Crystal; Space group; Case; Functional; Result; measured
ordered Ge₀.₅Sn₀.₅Se₂; Imma; -; DFT (r2SCAN); "density ρ 5.553 g/cm³; average nearest-neighbor distance 2.607 angstrom; lattice parameter a 7.371 angstrom; b 7.728 angstrom; c-axis length 10.65 angstrom; average distance from the Ge site to its 6 nearest neighbors 2.587 angstrom"; -
rutile NbO₂; -; -; DFT (PBE); "density ρ 5.779 g/cm³; average nearest-neighbor distance 2.029 angstrom; lattice parameter a 4.960 angstrom; c-axis length 2.918 angstrom; average distance from the Nb site to its 6 nearest neighbors 2.061 angstrom"; density = 5.9 g/cm³ (rutile type), a = 4.846, c = 3.031 Å (rutile, high-temperature form)
CaNi₄O₈; R-3m; -; DFT (PBE); "density ρ 4.209 g/cm³; average nearest-neighbor distance 1.945 angstrom; lattice parameter a 5.741 angstrom; c-axis length 16.70 angstrom; average distance from the Ni site to its 6 nearest neighbors 1.927 angstrom"; -
B-type Y₂O₃; -; -; DFT (PBE); "density ρ 5.366 g/cm³; average nearest-neighbor distance 2.243 angstrom; lattice parameter a 14.06 angstrom; b 3.502 angstrom; c-axis length 8.656 angstrom; ∠(a, c) of the conventional cell 100.4 deg"; density = 5.43 g/cm³ (monoclinic), a = 13.892, b = 3.494, c = 8.614 Å (synchrotron powder XRD, on the paper's own axes)
ideal beta-cristobalite GeO₂; -; +2% biaxial strain in the (110) plane; DFT (PBEsol); "density ρ 2.648 g/cm³; average nearest-neighbor distance 1.745 angstrom; shortest Ge–neighbor distance in the first coordination shell 1.741 angstrom; longest Ge bond length in the first coordination shell 1.754 angstrom; relative change in the (110) interplanar spacing -2.049 %"; unstrained GeO2 (α, tetragonal, P42/mnm): density = 6.239 g/cm³ (293 K)
ordered Cd₀.₂₅Zn₀.₇₅Te; P-43m; -; DFT (PBEsol); "density ρ 5.783 g/cm³; average nearest-neighbor distance 2.657 angstrom; lattice parameter a 6.172 angstrom; average distance from the Te site to its 4 nearest neighbors 2.674 angstrom"; -
As₂O₅; Fdd2; -; DFT (PBEsol); "density ρ 3.525 g/cm³; average nearest-neighbor distance 1.683 angstrom; lattice parameter a 8.615 angstrom; b 17.75 angstrom; c-axis length 5.666 angstrom; average distance from the As site to its 4 nearest neighbors 1.733 angstrom"; As2O5 (phase not stated): density = 4.32 g/cm³ (described as amorphous powder)
Cr₂Se₂Te; R3m; -; rev-vdW-DF2; "density ρ 6.083 g/cm³; average nearest-neighbor distance 2.584 angstrom; lattice parameter a 3.679 angstrom; c-axis length 27.21 angstrom; average distance from the Cr site to its 6 nearest neighbors 2.613 angstrom"; -
Heusler TiCo₂Sn; Fm-3m; +2% uniaxial strain along [110]; DFT (PBEsol); "density ρ 8.657 g/cm³; average nearest-neighbor distance 2.585 angstrom; shortest Sn–neighbor distance in the first coordination shell 2.594 angstrom; longest Sn bond length in the first coordination shell 2.621 angstrom; ⟨ε⊥⟩ -0.560 %"; unstrained TiCo2Sn (AlCu2Mn type, Fm-3m): density = 8.49 g/cm³ (X-ray density)
Na₆MgO₄; P6₃mc; -; DFT (PBE); "density ρ 2.491 g/cm³; average nearest-neighbor distance 2.188 angstrom; lattice parameter a 7.669 angstrom; c-axis length 5.921 angstrom; first-shell ⟨d⟩ at the Na site 2.367 angstrom"; -
Mg₅Hg₂SeTe₆; Imm2; -; DFT (r2SCAN); "density ρ 4.905 g/cm³; average nearest-neighbor distance 2.742 angstrom; lattice parameter a 4.555 angstrom; b 31.82 angstrom; c-axis length 6.387 angstrom; average distance from the Mg site to its 4 nearest neighbors 2.759 angstrom"; -
YLuZr₂O₇; Imma; -; DFT (PBEsol); "density ρ 6.614 g/cm³; average nearest-neighbor distance 2.119 angstrom; lattice parameter a 7.345 angstrom; b 7.348 angstrom; c-axis length 10.39 angstrom; average distance from the Y site to its 8 nearest neighbors 2.416 angstrom"; -
CdPb3O4; P4mm; -; PBE+D3(BJ); "density ρ 8.708 g/cm³; average nearest-neighbor distance 2.309 angstrom; lattice parameter a 4.166 angstrom; c-axis length 8.767 angstrom; average distance from the Pb site to its 4 nearest neighbors 2.372 angstrom"; -
LiNbSe₃; C2/c; -; DFT (r2SCAN); "density ρ 5.036 g/cm³; average nearest-neighbor distance 2.573 angstrom; lattice parameter a 6.705 angstrom; b 11.16 angstrom; c-axis length 6.370 angstrom; ∠(a, c) of the conventional cell 111.3 deg"; -
PdNi; Pmmn; spins alternating (110) planes; DFT (PBE); "density ρ 10.33 g/cm³; average nearest-neighbor distance 2.561 angstrom"; -
SbBN₂; C2/m; -; rev-vdW-DF2; "density ρ 5.465 g/cm³; average nearest-neighbor distance 1.718 angstrom; lattice parameter a 14.17 angstrom; b 2.873 angstrom; c-axis length 4.829 angstrom; ∠(a, c) of the conventional cell 96.86 deg"; -
hcp Al; P63/mmc; -; DFT (PBEsol); "density ρ 2.748 g/cm³; average nearest-neighbor distance 2.825 angstrom; lattice parameter a 2.825 angstrom; c-axis length 4.721 angstrom; average distance from the Al site to its 12 nearest neighbors 2.847 angstrom"; Al (cubic, Fm-3m): density = 2.7 g/cm³ (293 K)
BaZnF₄; R-3m; -; DFT (PBEsol); "density ρ 5.205 g/cm³; average nearest-neighbor distance 2.220 angstrom; lattice parameter a 4.134 angstrom; c-axis length 18.03 angstrom; average distance from the Zn site to its 8 nearest neighbors 2.310 angstrom"; -
CsI; Fm-3m; -; DFT (PBEsol); "density ρ 3.861 g/cm³; average nearest-neighbor distance 3.823 angstrom; lattice parameter a 7.646 angstrom; average distance from the I site to its 6 nearest neighbors 3.823 angstrom"; "a = 7.66 Å (β, rock-salt); CsI (CsCl structure, Pm-3m): density = 4.525 g/cm³"
hcp Ni; -; -; DFT (PBEsol); "density ρ 9.378 g/cm³; average nearest-neighbor distance 2.443 angstrom; lattice parameter a 2.443 angstrom; c-axis length 4.020 angstrom; average distance from the Ni site to its 12 nearest neighbors 2.450 angstrom"; "a = 2.49 Å (α, hcp); Ni (Fm-3m): density = 8.902 g/cm³ (at STP)"
CsCdF₂I; Pmmm; -; DFT (PBE); "density ρ 4.911 g/cm³; average nearest-neighbor distance 2.662 angstrom; lattice parameter a 4.093 angstrom; b 4.433 angstrom; c-axis length 15.29 angstrom; average distance from the Cd site to its 4 nearest neighbors 2.291 angstrom"; -
zinc-blende ZnS; F-43m; -1.2% biaxial strain in the (001) plane; DFT (PBE); "density ρ 4.051 g/cm³; average nearest-neighbor distance 2.350 angstrom; shortest Zn–neighbor distance in the first coordination shell 2.350 angstrom; longest Zn bond length in the first coordination shell 2.350 angstrom; relative change in the (001) interplanar spacing 1.383 %"; unstrained ZnS (cubic, F-43m): density = 4.079 g/cm³ (single crystal, 302 K)
WSSe; P3m1; -; PBE+D3(BJ); "density ρ 8.742 g/cm³; average nearest-neighbor distance 2.463 angstrom; lattice parameter a 3.221 angstrom; c-axis length 24.94 angstrom; average distance from the W site to its 6 nearest neighbors 2.473 angstrom"; -
Sc₃AlO₆; Cm; -; DFT (PBEsol); "density ρ 3.825 g/cm³; average nearest-neighbor distance 1.965 angstrom; lattice parameter a 11.33 angstrom; b 3.074 angstrom; c-axis length 6.675 angstrom; ∠(a, c) of the conventional cell 105.6 deg"; -